Rh3Te8 in R-3 was studied in r²SCAN, where its formation energy equals -0.39 eV atom⁻¹.
Cs3C8 in R-3m was studied in r²SCAN+rVV10, where its magnetic moment equals 0.00 μB/atom.
polycrystalline Cu containing 0.39% Zr (grain size 30 nm, Σ5(310) boundaries) was studied in PBE segregation energy in McLean's isotherm, where its solute concentration in the bulk of the grains equals 0.007 at%.
Al9Ga27N36 doped with cadmium was studied in VASP (PBE+U), where its log10 hole capture coefficient equals -7.38 cm³/s and its radiative capture coefficient C_n equals 0.480 10⁻¹³ cm³/s.
RbSb4O6I in P6/mmm was studied in r²SCAN+rVV10, where its magnetic moment equals 0.00 μB/atom.
The (211) facet of Ta2Co in I4/mcm (without spin polarization) was studied in r²SCAN, where its workfunction equals 4.42 eV.
Within HSE, K2Si4O9 in C2 is found to have a theoretical E_g^dir of 6.49 eV.
NbCu2Si2 in I4/mmm was studied in r²SCAN, where its magnetic moment equals 0.00 μB/atom.
H–Si(NH)–Si–CH3 dimers at +0.5% strain was studied in VASP (PBE, initial state), where its N 1s binding energy shift equals -0.18 eV, its Si 2p core-level shift of the left atom equals 0.14 eV and its 2p core-level shift (CLS) of the right-hand silicon atom equals -0.10 eV.
Within r²SCAN, Ba2AgGe in Amm2 is found to have a volume of 34.9 A^3/atom.
In experiments on Tl2S (P-3m1), the volume is 28.71 Å³/atom (diffraction). Within r²SCAN+rVV10, Tl2S in P-3m1 is found to have a volume of 30.0 A^3/atom.
Experimentally, BaSiO3 (P212121) has a density of 4.4 g/cm³ (given as specific gravity). Within r²SCAN, 9R perovskite BaSiO3 is found to have a crystal density of 5.98 g/cm^3, a formation energy with respect to competing phases of 256 meV/atom and an E_coh of 6.03 eV atom⁻¹.
Within our DFT code (PBEsol), m-HfO2 with 1 F, 1 La and 1 O added and 1 Hf removed (q = −2, structure 837259) is found to have a relative energy (starting structure = 0) of 0.33 eV.
Within r²SCAN, LuYO2S in P3m1 is found to have a theoretical E_g^dir of 3.68 eV.
Within r²SCAN, Fe2VAl in Fm-3m is found to have a formation energy of -0.26 eV atom⁻¹.
The (111) facet of KPaIr2 in Fm-3m was studied in r²SCAN (remark: perhaps lowered by a distortion), where its surface formation energy equals 0.26 J/m².